Simulation summary

According to r²SCAN+rVV10, Bi substituting for Se in Rb2CdSe2O6 in R-3m (1 in 6) has a calculated width of the largest electronic gap close to EF of 3.616 eV and a calculated highest occupied to lowest unoccupied eigenvalue gap of 0.653 eV. Experiment gives undoped Rb2CdSe2O6 (R-3m) a band gap of 4.75 eV (powder, UV-vis diffuse reflectance).
According to GW (G0W0 from r²SCAN), a neutral Co antisite on the S site in CoCs₂S₂F in P-3m1 (24-atom supercell) (remark: doubtful) has a calculated width of the largest electronic gap close to EF of 0.489 eV and a calculated highest occupied to lowest unoccupied eigenvalue gap of 0.489 eV.
According to HSE06, the (110) surface of K2NaIrH6 in Fm-3m (5.7 Å film) has a valence band maximum below the vacuum level of 4.74 eV.
At the r²SCAN level, the W-Ir-In compound WIr₂In in P4/mmm shows a lattice constant a of 2.869 angstrom, a lattice constant c of 7.681 angstrom, a ρ_calc of 17.94 g/cc, a mean NN distance of 2.751 angstrom and a separation of the closest pair of atoms of 2.712 angstrom.
At the LDA level, a Si-on-Sb substitution in Al₃InP₂Sb₂ in Cmm2 (1 in every 8 substituted) (remark: doubtful: it includes the strain energy of another functional's geometry) shows an energy of substitution of 1.00 eV.
At the r²SCAN level, a Fe-on-Mn substitution in copper manganese zirconium sulfide (Cu₂MnZrS₄) in Fmm2 (1 in every 4 substituted) shows a total spin magnetic moment of the cell of 1 μB and a maximum local spin moment of 4.177 μB.
At the PBEsol level, the Ta-Nb-Ru-Co compound Ta₃NbRu₅Co in Cm shows a volume of 14.8 Å³/atom.
According to vdW-DF-C09, AgZnPO₄ (silver zinc phosphate) in I-4 has a calculated width of the largest electronic gap close to EF of 1.962 eV and a calculated highest occupied to lowest unoccupied eigenvalue gap of 1.962 eV.
At the HSE06 level, strontium ruthenium hydride (Sr₂RuH₆) in Fm-3m shows a formation energy per atom of -0.71 eV per atom.
At the vdW-DF-cx level, the (100) surface of NaAg4Cl5 in I4/mmm (7.7 Å film) shows a calculated E_gap of 1.55 eV.
According to r²SCAN, a Mn-on-Cr substitution (next to 8 Au and 4 Cr) in Cr-Au compound Cr₃Au₅ in Cmmm (1 in every 12 substituted) (remark: not the ground state) has a lattice constant a of 7.404 angstrom, a cell length b of 8.513 angstrom, a lattice constant c of 4.327 angstrom, a doped-site bond distance d_avg, averaged over the 12 nearest neighbours of 2.892 angstrom and a change in average atomic volume of -0.097 %.
According to r²SCAN, the (11-20) surface of MgSc2Hf in R-3m (11.1 Å film) has a work function of 3.24 eV.
According to optB88-vdW, a neutral Al antisite on the Ta site (site 2 of 2) in tantalum molybdenum aluminum nitride (Ta₂MoAlN₂) in P2₁/m (24-atom supercell, referenced to the pure elements) (remark: doubtful: it includes the strain energy of another functional's geometry) has a defect formation energy of -0.11 eV.
According to r²SCAN+D3(BJ), a neutral Te vacancy (site 1 of 2) in Hf3SSe3Te2 in P3m1 (36-atom cell, from the pure elements) has a defect formation energy of 3.33 eV.
According to BEEF-vdW, a neutral Ag antisite on the Pt site in Ca-Pt-Ag compound CaPt₄Ag in F-43m (24-atom supercell) has a density of states within about 0.4 eV of the Fermi energy of 0.552 states/eV per atom.
According to SevenNet-0 (machine-learned potential), an Al-on-Zn substitution in nickel zinc carbide (Ni₆Zn₂C) in Fm-3m (1 in every 8 substituted) has an energy of substitution of -0.93 eV.
According to PBEsol, a (100)-oriented film of barium iron silicide (BaFeSi₃) (slab thickness of about 8 Å, indexed in the ordered cell, Fe atoms nearest the surface replaced with Co) has a mean NN distance of 2.464 angstrom, an out-of-plane distance between the outermost atoms of 6.884 angstrom and a nearest-neighbour distance from a substitution site to the rest of the slab of 2.252 angstrom.
At the HISS level, a (11-20) film of LiYbPb (about 10 Å thick, with Ag for the outermost Li) (remark: doubtful: this k-mesh is coarse for a metal) shows a work function of 3.85 eV.
According to r²SCAN+D3(BJ), a La-on-Ta substitution (site 2 of 2) in monoclinic tantalum(IV) telluride in C2/m (doped with 11.1% lanthanum) has a doped-site bond distance d_avg, averaged over the 6 nearest neighbours of 3.040 angstrom.
At the r²SCAN level, a (110)-oriented film of Mg-Sc-Ir compound MgSc₂Ir (~9 Å thick, indexed on the ordered crystal's axes) shows a density of states within about 0.2 eV of the Fermi energy of 0.723 states/eV per atom.
At the r²SCAN level, Re substituting for Zn in zinc-blende ZnS in F-43m (1 in 16) shows a lattice constant a of 5.388 angstrom, a doped-site bond distance d_avg, averaged over the 4 nearest neighbours of 2.312 angstrom and a change in average atomic volume of 0.181 %.
At the r²SCAN level, the (110) surface of ScHfIrCu in F-43m (11.4 Å film) shows a density of states within about 0.2 eV of the Fermi energy of 0.649 states/eV per atom.
According to HSE06, the (100) face of Mn-Zn-Ga compound Mn₃Zn₂Ga₂ in C2/m (13.4 Å thick) has a calculated E_gap of 0.00 eV.
According to BEEF-vdW, a Co-on-Hg substitution in metacinnabar (mercury(II) sulfide) (1 in every 16 substituted) has a total spin magnetic moment of the cell of 2.926 μB and a maximum local spin moment of 2.214 μB.